Calculated properties

Within HSE06+D3, H₄Si (C2/c) (at 6 GPa) is found to have a lattice parameter along the a axis of 7.209 Å, a theoretical density of 1.276 g/cc, an average distance from each atom to its closest neighbor of 1.470 Å, a shortest H nearest-neighbour distance of 1.470 Å and a d_max from H to its first coordination shell of 1.472 Å. Within r²SCAN, Ag₃Pt₄Sn (I4/mmm) (+1.2% biaxial strain in the (110) plane) is found to have a lattice parameter along the a axis of 4.139 Å, a c-axis length of 15.60 Å, a theoretical density of 15.20 g/cc, an average distance from each atom to its closest neighbor of 2.825 Å, a shortest Ag nearest-neighbour distance of 2.811 Å and a d_max from Ag to its first coordination shell of 2.962 Å. BeTl2GeTe4 (Fmm2) was studied in r²SCAN, where its lattice parameter along the a axis equals 12.04 Å, its b equals 12.12 Å, its c-axis length equals 19.96 Å, its theoretical density equals 6.851 g/cc and its average distance from each atom to its closest neighbor equals 2.725 Å. Within HSE06+D3, C₄H₁₁NO₂S (Pmn2₁) is found to have a lattice parameter along the a axis of 7.738 Å, a b of 6.558 Å, a theoretical density of 1.409 g/cc, an average distance from each atom to its closest neighbor of 1.155 Å, a shortest H nearest-neighbour distance of 1.018 Å and a d_max from H to its first coordination shell of 1.091 Å. Experiment gives C4H11NO2S (Pmn21) a = 7.733, b = 6.629, c = 6.587 Å (100 K, diffraction, on the paper's own axes). Within HSE, CaCl₄Cu (I4/mcm) is found to have a lattice parameter along the a axis of 6.701 Å, a c-axis length of 12.42 Å, a theoretical density of 2.923 g/cc and an average distance from each atom to its closest neighbor of 2.392 Å. Mn₂N (Pnnm) (-1% biaxial strain in the (001) plane) was studied in r²SCAN, where its lattice parameter along the a axis equals 4.337 Å, its b equals 4.874 Å, its c-axis length equals 2.801 Å, its theoretical density equals 6.949 g/cc, its average distance from each atom to its closest neighbor equals 1.953 Å and its shortest N nearest-neighbour distance equals 1.953 Å. Experiment gives unstrained Mn2N (phase not stated) a density of 6.572 g/cm³ (X-ray density). Pt₂S₄Se₂Sn (P3m1) was studied in r2SCAN+rVV10, where its lattice parameter along the a axis equals 3.642 Å, its c-axis length equals 16.50 Å, its theoretical density equals 6.969 g/cc and its average distance from each atom to its closest neighbor equals 2.485 Å. Ni₂Si₆Ti (P3̄m1) (-3% biaxial strain in the (0001) plane) was studied in r²SCAN, where its lattice parameter along the a axis equals 3.585 Å, its c-axis length equals 10.89 Å, its theoretical density equals 4.574 g/cc, its average distance from each atom to its closest neighbor equals 2.322 Å, its shortest Ti nearest-neighbour distance equals 2.565 Å and its d_max from Ti to its first coordination shell equals 2.756 Å. Within r²SCAN, BaLaTi2O6 (P4/mmm) is found to have a lattice parameter along the a axis of 3.974 Å, a c-axis length of 7.907 Å, a theoretical density of 6.222 g/cc and an average distance from each atom to its closest neighbor of 2.134 Å. C₃Ta₂Zr (Immm) was studied in r²SCAN, where its lattice parameter along the a axis equals 3.207 Å, its b equals 4.547 Å, its c-axis length equals 9.627 Å, its theoretical density equals 11.57 g/cc and its average distance from each atom to its closest neighbor equals 2.247 Å. Within r²SCAN, C₄GeS₂SiTi₈ (Imm2) (at 8 GPa) is found to have a lattice parameter along the a axis of 3.088 Å, a b of 23.79 Å, a c-axis length of 5.359 Å, a theoretical density of 5.025 g/cc, an average distance from each atom to its closest neighbor of 2.225 Å and a shortest Ti nearest-neighbour distance of 2.105 Å. Within HSE06+D3, SnGeS2Se2 (Cm) (+1% biaxial strain in the (100) plane) is found to have a lattice parameter along the a axis of 13.75 Å, a b of 3.649 Å, a c-axis length of 6.328 Å, a theoretical density of 4.853 g/cc, an average distance from each atom to its closest neighbor of 2.502 Å and a shortest Ge nearest-neighbour distance of 2.440 Å. Within r²SCAN, Pb2Cd3SeTe4 (Cm) is found to have a lattice parameter along the a axis of 16.28 Å, a b of 4.589 Å, a c-axis length of 11.38 Å, a theoretical density of 5.964 g/cc, an average distance from each atom to its closest neighbor of 2.831 Å and an angle between the a and c axes of the conventional cell of 118.6 °. MoRu3Ni2 (Amm2) (+2% uniaxial strain along [100]) was studied in r²SCAN, where its lattice parameter along the a axis equals 4.327 Å, its b equals 2.664 Å, its c-axis length equals 13.61 Å, its theoretical density equals 10.94 g/cc, its average distance from each atom to its closest neighbor equals 2.587 Å and its shortest Mo nearest-neighbour distance equals 2.557 Å. wurtzite InAs (P63mc) (+3% uniaxial strain along [0001]) was studied in r²SCAN, where its lattice parameter along the a axis equals 4.288 Å, its c-axis length equals 7.296 Å, its theoretical density equals 5.425 g/cc, its average distance from each atom to its closest neighbor equals 2.652 Å, its shortest As nearest-neighbour distance equals 2.652 Å and its d_max from As to its first coordination shell equals 2.695 Å. Experiment gives unstrained InAs (sphalerite, F-43m) a density of 5.66 g/cm³. Experiment gives unstrained InAs (wurtzite, P63mc) a = 4.274 Å. H6SeSBr2 (R3m) was studied in HSE06+D3, where its lattice parameter along the a axis equals 5.550 Å, its c-axis length equals 18.53 Å, its theoretical density equals 2.791 g/cc, its average distance from each atom to its closest neighbor equals 1.608 Å, its shortest Br nearest-neighbour distance equals 2.226 Å and its d_max from Br to its first coordination shell equals 2.266 Å. Within HSE, Be₂STe₃Zn₂ (Pmm2) (at 1.5 GPa) is found to have a lattice parameter along the a axis of 3.982 Å, a b of 4.011 Å, a c-axis length of 11.36 Å, a theoretical density of 5.159 g/cc, an average distance from each atom to its closest neighbor of 2.411 Å and a shortest Te nearest-neighbour distance of 2.424 Å. Ge₃Sc₄Si (Cm) (Imm2 order) was studied in r²SCAN, where its lattice parameter along the a axis equals 8.027 Å, its b equals 7.482 Å, its c-axis length equals 5.407 Å, its theoretical density equals 4.689 g/cc and its average distance from each atom to its closest neighbor equals 2.656 Å. La2Pt3Ag3 (Amm2) (+2.4% biaxial strain in the (001) plane) was studied in r²SCAN, where its lattice parameter along the a axis equals 4.703 Å, its b equals 5.986 Å, its c-axis length equals 12.30 Å, its theoretical density equals 11.38 g/cc, its average distance from each atom to its closest neighbor equals 2.879 Å and its shortest Ag nearest-neighbour distance equals 2.815 Å. MnFe5GeGa (Amm2) (+1% uniaxial strain along [010]) was studied in GGA-PBEsol, where its lattice parameter along the a axis equals 4.087 Å, its b equals 5.131 Å, its c-axis length equals 8.754 Å, its theoretical density equals 8.621 g/cc, its average distance from each atom to its closest neighbor equals 2.458 Å and its shortest Fe nearest-neighbour distance equals 2.427 Å. Within r²SCAN, δ′-NNb (P6₃/mmc) is found to have a lattice parameter along the a axis of 2.970 Å, a c-axis length of 5.581 Å, a theoretical density of 8.330 g/cc, an average distance from each atom to its closest neighbor of 2.211 Å, a shortest N nearest-neighbour distance of 2.211 Å and a d_max from N to its first coordination shell of 2.211 Å. Measurements on it find a = 2.97, c = 5.55 Å (δ'). Measurements on NNb (cubic, Fm-3m) find a density of 8.47 g/cm³ (298 K). Ti2V6C4AsP3 (Cm) was studied in r²SCAN, where its lattice parameter along the a axis equals 22.82 Å, its b equals 3.102 Å, its c-axis length equals 5.377 Å, its theoretical density equals 5.543 g/cc, its average distance from each atom to its closest neighbor equals 2.167 Å and its angle between the a and c axes of the conventional cell equals 103.6 °. Within r²SCAN, Ag₂MnO₆Te (R3) is found to have a lattice parameter along the a axis of 5.115 Å, a c-axis length of 16.81 Å, a theoretical density of 6.462 g/cc and an average distance from each atom to its closest neighbor of 2.005 Å. Ga₅In₂PSb₆ (R3m) (at 1 GPa) was studied in r²SCAN, where its lattice parameter along the a axis equals 4.330 Å, its c-axis length equals 74.59 Å, its theoretical density equals 5.511 g/cc, its average distance from each atom to its closest neighbor equals 2.615 Å, its shortest Sb nearest-neighbour distance equals 2.633 Å and its d_max from Sb to its first coordination shell equals 2.802 Å.